Calculated properties

Crystal; Symmetry; Case; Theory; Theoretical smallest direct gap [eV]; measured
MgZn3O4; P3m1; -; LDA; 1.215; MgZn3O4 (alloy, P63mc): band gap = 3.83 eV (film, optical absorption)
elpasolite ScNaCs₂Br₆; Fm3̄m; -; LDA; 3.072; -
AlGa3As4; Cm; -; HSE06@PBE; 1.522; Ga0.75Al0.25As (alloy, F-43m): band gap = 1.81 eV (film, 300 K, direct, reflectivity)
La2Zr2O7; Fd-3m; -; r2SCAN0; 6.712; -
Ta₂YLaO₈; P2; -; r2SCAN; 4.646; -
Al₂SeS; P3m1; at 4.5 gigapascals; r2SCAN+rVV10; 2.628; -
HCdOCl; P6₃mc; -; PBE0@PBE; 4.610; -
Au₂AsPO₈; C2; ε_biax = +1.5% in the (001) plane, all other strains zero; HSE06@PBE; 3.478; -